DFT results

## orthorhombic LaYAl2O6 (lanthanum yttrium aluminum oxide) [Imm2]
PBEsol results
volume: 10.5 Å³/atom

## trigonal SnHgS2 (tin mercury sulfide) [P3m1], at a pressure of 2 GPa
HSE06@PBE results
calculated band gap: 1.06 eV

## 3R-ScCuO2
B1WC results
calculated band gap: 3.61 eV
measured: optical gap = 3.88 eV (3-layer polytype, powder, UV-vis absorption spectra)

## tetragonal CrFe5Al2 intermetallic [I4/mmm], -2.4% uniaxial deformation along [001]
r²SCAN results
remark: doubtful: it relaxed to a cell whose proportions differ from the given one's by over 8%
volume: 12.2 Å³/atom

## rhombohedral Fe2AsI [R3m]
SCAN results
magnetic moment: 1.34 μB/atom

## monoclinic Ge2S2SeTe [Cm]
r2SCAN+rVV10 results
density: 4.942 g/cm³
mean distance to the nearest neighbour: 2.459 Å
lattice constant a: 14.14 Å
lattice constant b: 3.413 Å
lattice constant c: 6.390 Å
β of the conventional cell: 115.0 °

## rhombohedral Ba3W2O9 (barium tungsten oxide) [R-3m]
HSE06 results
lattice constant a: 5.730 Å
lattice constant c: 20.95 Å
density: 7.723 g/cm³
mean distance to the nearest neighbour: 2.090 Å

## rhombohedral ordered CaS0.25Se0.75 [R-3m]
PBEsol results
volume: 24.6 Å³/atom

## orthorhombic Sr4Ag3Sn intermetallic [Pmm2], under biaxial strain of +1% in the (001) plane
r²SCAN results
lattice constant a: 4.568 Å
lattice constant b: 4.882 Å
lattice constant c: 11.86 Å
density: 4.976 g/cm³
mean distance to the nearest neighbour: 3.138 Å
shortest distance from Sn to its first shell of neighbours: 2.952 Å

## chalcopyrite silver aluminum sulfide
PBEsol results
shear modulus (Hill average): 21.15 GPa
Young's modulus (Hill average): 57.98 GPa
energy relative to the Ama2 structure: -96.28 meV/atom
Poisson's ratio (Hill average): 0.370
longitudinal speed of sound in a polycrystal: 5.073 km/s

## tetragonal Cs2ScI5 (cesium scandium iodide) [P4/mmm], +1.5% strain along [001], no Poisson relaxation
r²SCAN results
remark: doubtful
hole mass (harmonic mean over directions): 0.934 m_e

## Sr3Cu2Zn2Sb4 [P-3m1]
MACE-MPA-0 (machine-learned potential) results
remark: without LO-TO splitting
highest zone-center phonon: 165 cm-1

## tetragonal PbGeSi4N8 [I-4]
HSE06 results
bulk modulus: 233 GPa

## trigonal HgCdSeTe [P3m1]
SevenNet-0 (machine-learned potential) results
shear modulus (Hill average): 8.66 GPa
Young's modulus (Hill average): 24.09 GPa
elastic constant C11: 46.93 GPa
elastic constant C12: 32.65 GPa
elastic constant C13: 28.69 GPa
elastic constant C33: 56.78 GPa

## Ga6AlInAs7Sb [Cm], -1.5% uniaxial strain along [001], other dimensions held
r²SCAN results
mean distance to the nearest neighbour: 2.464 Å
shortest distance from Sb to its first shell of neighbours: 2.581 Å
longest distance from Sb to its first shell of neighbours: 2.731 Å

## orthorhombic ordered Ta0.5Nb0.5W3 [Cmmm]
r²SCAN results
bulk modulus: 285 GPa

## fcc argon [Fm-3m]
PET-MAD-S 1.6+D3(BJ) (machine-learned potential) results
elastic constant C11: 3.33 GPa
elastic constant C12: 3.17 GPa
elastic constant C44: 1.66 GPa
measured: C11 = 2.77 GPa (solid, single crystal, 80 K), C12 = 1.56 GPa (solid, single crystal, 82.3 K, Brillouin scattering), C44 = 2 GPa (fcc, adiabatic, low temperature)

## triclinic Sr10N4SeS3 [P1], under biaxial strain of -3% in the (010) plane
HSE03 results
volume: 24.3 Å³/atom

## NbMo7 [P4/mmm]
MACE-MPA-0 (machine-learned potential) results
shear modulus (Hill average): 108.0 GPa
Young's modulus (Hill average): 289.7 GPa
elastic constant C11: 435.1 GPa
elastic constant C12: 279.9 GPa
elastic constant C13: 193.9 GPa
elastic constant C33: 531.4 GPa

## α-niobium dioxide, at a pressure of 6 GPa
PBEsol results
volume: 11.3 Å³/atom
measured: NbO2 (I41/a) at ambient pressure: volume = 11.72 Å³/atom (diffraction)

## triclinic Pd2CoNiSb8 (palladium cobalt nickel antimonide) [P-1], (001) in-plane biaxial strain of +1.5%, no out-of-plane cell relaxation
SevenNet-0 (machine-learned potential) results
energy relative to the unstrained cell: 5.809 meV/atom
mean in-plane stress, positive in tension: 2.725 GPa

## orthorhombic Ca3TiN3 (calcium titanium nitride) [Cmcm]
PBEsol results
volume: 16.2 Å³/atom

## monoclinic MgZrGa6 intermetallic [C2/m], C2/m site ordering
HSE06 results
density of states within about 0.4 eV of the Fermi level: 0.326 states/eV per atom

## LuOH [F-43m]
r²SCAN results
hole mass (harmonic mean over directions): 1.615 m_e
shear modulus (Hill average): 79.68 GPa
Young's modulus (Hill average): 202.2 GPa
elastic constant C11: 278.7 GPa
elastic constant C12: 79.62 GPa